DFT results

thorium ruthenium germanide (ThRuGe2) (space group P2_1/m) by r2SCAN → magnetic moment per atom 0.0 μB per atom
lithium zinc indium sulfide (Li3ZnInS4) (space group Pc) by r2SCAN → computed bandgap energy 2.9 eV
chloromagnesite (MgCl2) by DD-r2SCANH → DD-r2SCANH minimum direct gap minus fundamental gap 0.00 eV
CsGaF4 (space group Pmmn) by r2SCAN → V/N 16 Å³ per atom
ThTeI2 (100) (space group C2/m) by r2SCAN+rVV10 → VBM depth below vacuum (semi-local functional) 5.39 eV, electron affinity (semilocal DFT) 4.14 eV
SrPt (space group P63/mmc), (20-21) surface by PBE → surface formation energy 0.8 J/m2
MoSe2, doped with 10^20.55 cm⁻³ Ta, grown at 1100 °C with anion share 0.7 by our DFT code (r2SCAN) (remark: an upper limit) → log₁₀(compensating charge density/cm⁻³) 12
cerium cobalt silicide (CeCoSi) (space group P4/nmm) by PBE → magnetic moment per atom 0.4 μB per atom
Zn-doped GaSb (10^18.87 cm⁻³) grown at 400 °C with an anion share of 0.5 by our DFT code (r2SCAN) (remark: in holes, at the solubility limit) → log₁₀(doping limit/cm⁻³) 20.52
GaP doped with carbon to 10^17 atoms/cm³ and grown at a temperature of 950 °C (anion share 0) by HSE (33% exact exchange) defect calculations → acceptor level measured from the valence-band edge 0.0393 eV
chalcopyrite CuAlS2 (space group I-42d), (101) surface by r2SCAN → electron affinity calculated with the slab's functional 3.33 eV, ionization potential (same functional as the slab calculation) 5.58 eV
NbN/HfO2 (1.4 nm)/SiO2 (0.8 nm) stack with 3 N in the O plane, 4 W in the contact plane and 4 C in the second plane by VASP (PBE) → VT 0.0743 V, log₁₀ of the gate dielectric leakage -1.78 A/cm², channel carrier density ns 9.66 10¹²/cm², gate effective work function 4.28 eV
SrBr2·2H2O (space group C2/c) by r2SCAN+rVV10 → theoretical density 3.61 g cm⁻³, decomposition energy (negative if stable) -3 meV atom⁻¹, crystal binding energy relative to isolated atoms 3.77 eV/atom
SnS, doped with 10^18.6 cm⁻³ Na, grown at 400 °C with anion share 0.9 by VASP (PBEsol with hybrid band edges) (remark: an upper limit) → log₁₀(compensating charge density/cm⁻³) 12
(001) surface of Ge-containing Si at −3.5% strain and a relative Cl chemical potential of −0.31 eV by VASP (PBE) → surface energy γ 0.689 J/m2, potential for clearing -0.796 eV, distance to the nearest phase boundary 0.49 eV, energy change on segregation -0.0415 eV
strontium rhodium antimonide (SrRh2Sb2) (space group I4/mmm) by r2SCAN+rVV10 → magnetic moment per atom 0.2 μB per atom
protactinium nickel indium telluride (Pa2NiIn4Te2) (space group I4/mmm), (001) face by PET-MAD, on a structure that it relaxed and DFT didn't → E_ads(OH) from MLIP relaxation -1.61 eV
BaSrScAlPo5 (space group Cmc2_1) by r2SCAN+rVV10 → theoretical density 6.97 g cm⁻³, decomposition energy (negative if stable) 20 meV atom⁻¹
HfO2: polar orthorhombic HfO2 with 1 O, 1 Y and 2 H added, and 1 Hf removed, in charge state +1, structure 3b2c73 by r2SCAN → total energy change from the initial state -0.46 eV
Si: silicon with 1 Ga added and 3 Si removed, structure bd677c by our DFT code (PBEsol) → total energy change from the initial state 0.27 eV
samarium nickel germanide (SmNiGe) (space group I4_1md) by PBEsol → theoretical density 8.20 g cm⁻³, Fermi-level density of states 0.78 per eV per atom
intermetallic AcPdBe (space group P6_3/mmc) by the learned potential PET-MAD, at its own relaxed structure and not DFT's → V0 (MLIP-relaxed structure) 22.19 Å³ per atom, formation energy from a machine learning potential at its own optimized geometries -0.418 eV/atom, energy relative to competing phases from a machine-learning potential at its own optimized geometries 177 meV atom⁻¹
zinc tantalum oxide (ZnTa2O6) (space group P-31m) by r2SCAN → V/N 12 Å³ per atom [observed: ZnTa2O6 (Pbcn): volume = 11.32 Å³/atom (diffraction)]
lanthanum palladium germanide (LaPdGe) (space group Pnma) by r2SCAN → magnetic moment per atom 0.0 μB per atom
thorium zirconium iridium antimonide (ThZrIr2Sb2) (space group P2_1/m) by r2SCAN+D4 → theoretical density 12.46 g cm⁻³, decomposition energy (negative if stable) 207 meV atom⁻¹, Fermi-level density of states 0.29 per eV per atom
ScGa(PO4)2 (space group I-4m2) by r2SCAN → formation energy -2.6 eV/atom
titanium gallium silicide (Ti4GaSi7) (space group I-4m2) by r2SCAN → magnetic moment per atom 0.0 μB per atom
intermetallic K2EuPt2 (space group P-3m1) by PBE → computed bandgap energy 0.0 eV
intermetallic LiPd2Bi (space group Fm-3m) by r2SCAN → theoretical density 10.38 g cm⁻³, decomposition energy (negative if stable) -1 meV atom⁻¹, crystal binding energy relative to isolated atoms 3.44 eV/atom, Fermi-level density of states 0.41 per eV per atom
Li2GeO3 (space group C2/m) by HSE06 → computed direct band gap 6.62 eV [observed: Li2GeO3 (Cmc21): optical gap = 6.0 eV]
Th2HfTe3S3 (space group P-62m) by r2SCAN+rVV10 → formation energy -1.6 eV/atom
YTiO3Br (space group C2/m) by r2SCAN → computed bandgap energy 3.3 eV